Q: What does GGA-PBE give for NiAl3 (space group Pm-3m)?
A: The cell volume per atom is 14.2 A^3/atom.

Task: estimate the GGA-PBEsol result for ordered Hf0.25Ti0.75Si (space group Pmmm).
Answer: cell volume per atom 14.9 A^3/atom

Q: What does optB86b-vdW give for ordered Mo0.5W0.5SSe (space group P-6m2)?
A: The cell volume per atom is 19.2 A^3/atom.

Q: What does PET-MAD-S 1.6 (machine-learned potential) give for InCuRbCsCl6 (space group F-43m)?
A: The cell volume per atom is 26.2 A^3/atom.

Q: What does r²SCAN+rVV10 give for ZnSiN2 (space group P-6m2)?
A: The cell volume per atom is 11.4 A^3/atom.

Q: What does GGA-PBE give for Al3YLa2O9 (space group Cmmm)?
A: The cell volume per atom is 10.8 A^3/atom.

Q: What does SevenNet-l3i5 (machine-learned potential) give for ordered Ge0.125Si0.875C (space group P3m1)?
A: The cell volume per atom is 10.7 A^3/atom.

Q: What does MACE-MPA-0 (machine-learned potential) give for ordered Si0.625Ge0.375 (space group P-43m) ((111) plane strained biaxially by +2.4%)?
A: The cell volume per atom is 22.2 A^3/atom.

Q: What does SevenNet-0 (machine-learned potential) give for CaCd2As2 (space group P-3m1) (-1.5% biaxial strain in the (0001) plane)?
A: The cell volume per atom is 24.6 A^3/atom.
Experiment gives unstrained CaCd2As2 (P-3m1) a volume of 23.99 Å³/atom (diffraction).

Q: What does GGA-PBEsol give for Ta5SbAs3 (space group Cm) ((001) plane strained biaxially by -1%)?
A: The cell volume per atom is 18.3 A^3/atom.

Q: What does GGA-PBEsol give for E-phase NiTiSi ((010) plane strained biaxially by -1%)?
A: The cell volume per atom is 12.7 A^3/atom.
Measurements on unstrained NiTiSi (Pnma) find a volume of 13.19 Å³/atom (diffraction).

Task: estimate the SCAN result for alpha-WSi2.
Answer: cell volume per atom 13.3 A^3/atom
Measurements on it find a volume of 13.48 Å³/atom (diffraction).

Task: estimate the PET-OMAD-S (machine-learned potential) result for ordered RuGe0.5Si0.5 (space group P21) (uniaxial strain ∥ [001]: +0.8%).
Answer: cell volume per atom 13.5 A^3/atom

Q: What does EAM (force field) give for Al4Cu11Ag (space group P-4m2) (under 9 GPa)?
A: The cell volume per atom is 12.3 A^3/atom.

Task: estimate the Tersoff (force field) result for ordered Si0.125Ge0.875 (space group P3m1) (uniaxial strain ∥ [0001]: -1.5%).
Answer: cell volume per atom 22.1 A^3/atom

Task: estimate the GGA-PBE result for kesterite-type SnMgCu2S4.
Answer: cell volume per atom 21.2 A^3/atom

Task: estimate the PET-OMAD-S (machine-learned potential) result for GeSi2O6 (space group C222) (under 2 GPa).
Answer: cell volume per atom 14.4 A^3/atom

Task: estimate the PET-MAD-S 1.6 (machine-learned potential) result for ordered In0.125Ga0.125Al0.75N (space group Pm) (uniaxial strain ∥ [010]: +1.2%).
Answer: cell volume per atom 11.2 A^3/atom

Q: What does SevenNet-l3i5 (machine-learned potential) give for ordered W0.5Mo0.5O3 (space group P4/n) ((001) plane strained biaxially by +0.5%)?
A: The cell volume per atom is 14.5 A^3/atom.

Task: estimate the EAM (force field) result for Al3Cu (space group C2/m) (uniaxial strain ∥ [100]: +2.4%).
Answer: cell volume per atom 14.2 A^3/atom

Task: estimate the MACE-MPA-0+D3(BJ) (machine-learned potential) result for BiSb3SeTe5 (space group R3m) ((0001) plane strained biaxially by -1%).
Answer: cell volume per atom 31.0 A^3/atom

Task: estimate the PET-OMat-S (machine-learned potential) result for ordered MgS0.375Se0.375Te0.25 (space group P3m1).
Answer: cell volume per atom 27.1 A^3/atom

Task: estimate the PET-OMAD-S (machine-learned potential) result for ordered Ga0.5Al0.5Sb (space group Cm) ((001) plane strained biaxially by +2%).
Answer: cell volume per atom 23.3 A^3/atom

Q: What does SevenNet-0 (machine-learned potential) give for CuScRbN2 (space group P-4m2)?
A: The cell volume per atom is 18.8 A^3/atom.

Q: What does GGA-PBEsol give for GaRe3 (space group Cmcm)?
A: The cell volume per atom is 14.7 A^3/atom.

Q: What does GGA-PBE give for VTiCoSi2 (space group I-4m2)?
A: The cell volume per atom is 14.2 A^3/atom.

Task: estimate the GGA-PBEsol result for NiPtSi2 (space group P4mm).
Answer: cell volume per atom 12.9 A^3/atom

Task: estimate the PET-OMat-S (machine-learned potential) result for cerussite (PbCO3).
Answer: cell volume per atom 14.0 A^3/atom
Measurements on PbCO3 (Pnma) find a volume of 13.50 Å³/atom (diffraction).

Q: What does SevenNet-0 (machine-learned potential) give for In3GaAs4 (space group Pmm2) (+2% biaxial strain in the (001) plane)?
A: The cell volume per atom is 28.6 A^3/atom.

Task: estimate the GGA-PBEsol result for CdKI3 (space group Pm-3m) (under 4 GPa).
Answer: cell volume per atom 35.5 A^3/atom

Task: estimate the r²SCAN result for hcp Ir (space group P63/mmc) (at 15 GPa).
Answer: cell volume per atom 13.8 A^3/atom
When Ir (Fm-3m) at ambient pressure is measured, the volume is 14.15 Å³/atom (diffraction).

Task: estimate the GGA-PBE result for CdZnSeTe (space group P3m1) (+1.5% biaxial strain in the (11-20) plane).
Answer: cell volume per atom 30.0 A^3/atom